First-principles data

MnP-type WP in Pnma
functional: optB88-vdW
average DOS within approximately ±0.2 eV of the Fermi level: 0.395 states/eV per atom

Cd4SnS3Te2 in R3m
functional: DFT-r2SCAN
formation energy from the elements: -0.51 eV per atom

Y2ScGa2 intermetallic in P4/mbm, tetragonal, neutral gallium vacancy (V_{Ga}), calculated in a cell of 30 atoms
functional: r2SCAN+SOC
average DOS within approximately ±0.4 eV of the Fermi level: 0.810 states/eV per atom

CV2 in P-3m1, trigonal, germanium on the carbon site (Ge_{C}), 1-in-9 replacement
functional: HISS
average DOS within approximately ±0.4 eV of the Fermi level: 0.354 states/eV per atom

(100) In2GaTe2Se surface in I4mm, tetragonal, thickness t = 4.2 Å
functional: DFT-PBEsol
average DOS within approximately ±0.2 eV of the Fermi level: 0.444 states/eV per atom

CrPd4 intermetallic in I4/m, tetragonal
functional: r2SCAN+rVV10
remark: not the ground state
average DOS within approximately ±0.2 eV of the Fermi level: 1.139 states/eV per atom
spin polarization near the Fermi level: 70.97 %
largest single-site spin moment (m_max): 3.481 μ_B

Zn2PCl in I-42d, tetragonal
functional: DFT-PBEsol
elastic tensor component C33: 79.03 GPa
elastic tensor component C44: 24.15 GPa
highest phonon frequency at q = 0 for the cell used in the calculation: 412.1 cm-1
Poisson's ratio (Voigt–Reuss–Hill average): 0.338

stannite Cu2CdSnS4, mercury on the copper site (Hg_{Cu}), 1-in-8 replacement
functional: r2SCAN+rVV10
substitution energy: 1.45 eV

Ir5CoAl4 in P4/mmm
functional: PET-OMat-S (machine-learned potential)
mean atomic volume: 13.6 Å³ per atom

strontium ruthenium oxide SrRu2O6 in P-31m, trigonal, (11-20) face, thickness t = 10.5 Å
functional: DFT-HSE06
remark: doubtful: the k-points may have missed a band edge, or a crossing of bands
calculated lowest direct bandgap: 0.209 eV
observed: bulk SrRu2O6 (P-31m): band gap = 0.4 eV (single crystal, 10 K, Ru L3 RIXS)

(010) Sc2ZrNiAu2Al3 surface in Amm2, orthorhombic, thickness t = 18.7 Å
functional: DFT-r2SCAN
average DOS within approximately ±0.2 eV of the Fermi level: 0.585 states/eV per atom

lanthanum bismuth aluminum oxide LaBiAl2O6 in R3, rhombohedral, neutral lanthanum-on-aluminum antisite (La_{Al}) (site 2 of 2), calculated in a cell of 40 atoms
functional: PBE0-1/3
calculated largest gap near EF: 5.413 eV
calculated energy gap between occupied and unoccupied states: 5.413 eV

TlGaO2 in Ima2, (010) surface, 8.0 Å film
functional: DFT-HSE06
specific surface energy: 0.73 J m-2

Cs2KNiF6 in Fm-3m, (110) surface, 12.5 Å film
functional: DFT-HSE06
remark: doubtful
electron affinity χ: 6.04 eV

zirconium titanium selenide Zr2TiSe6, neutral selenium-on-titanium antisite (Se_{Ti}) in a sheet, calculated in a cell of 36 atoms
functional: HISS
calculated largest gap near EF: 1.485 eV
calculated energy gap between occupied and unoccupied states: 1.485 eV

ordered CaSn0.75Ge0.25N2 in R-3m, rhombohedral, neutral calcium vacancy (V_{Ca}) (site 2 of 2), 32-atom simulation cell, with respect to the elemental phases
functional: DFT-PBEsol
E_f: 6.08 eV

ZrGeO4 in C2/c, monoclinic, silver on the zirconium site (Ag_{Zr}), 1-in-4 replacement
functional: DFT-HSE06
calculated largest gap near EF: 4.037 eV
calculated energy gap between occupied and unoccupied states: 0.959 eV
net μ_spin per cell: 1 μ_B
largest single-site spin moment (m_max): 0.303 μ_B

CoCu2 in P2/m
functional: SevenNet-0 (machine-learned potential)
formation energy from the elements: 0.15 eV per atom

AtCl3 in Cmc21, orthorhombic, oxygen on the chlorine site (O_{Cl}) (site 3 of 3), 1-in-24 replacement
functional: rev-vdW-DF2
net μ_spin per cell: 0.916 μ_B
largest single-site spin moment (m_max): 0.297 μ_B

hafnium oxide HfO2 in C2/m, monoclinic, (010) face, thickness t = 11.8 Å
functional: WC
ionisation energy: 6.48 eV

CoRh3As4P4 in P1, triclinic
functional: r2SCAN0
calculated band gap: 1.57 eV

lanthanum gold gallium germanide La3AuGa3Ge2 in P-62m, hexagonal
functional: DFT-PBEsol
bulk modulus B: 74 GPa

potassium platinum gold oxide K5PtAuO2 in P4/mmm, tetragonal
functional: DFT-HSE06
calculated largest gap near EF: 1.181 eV
calculated energy gap between occupied and unoccupied states: 0.744 eV

(010) ScTeSe surface in Cmcm, orthorhombic, thickness t = 21.7 Å
functional: DFT (LDA)
calculated band gap: 0.00 eV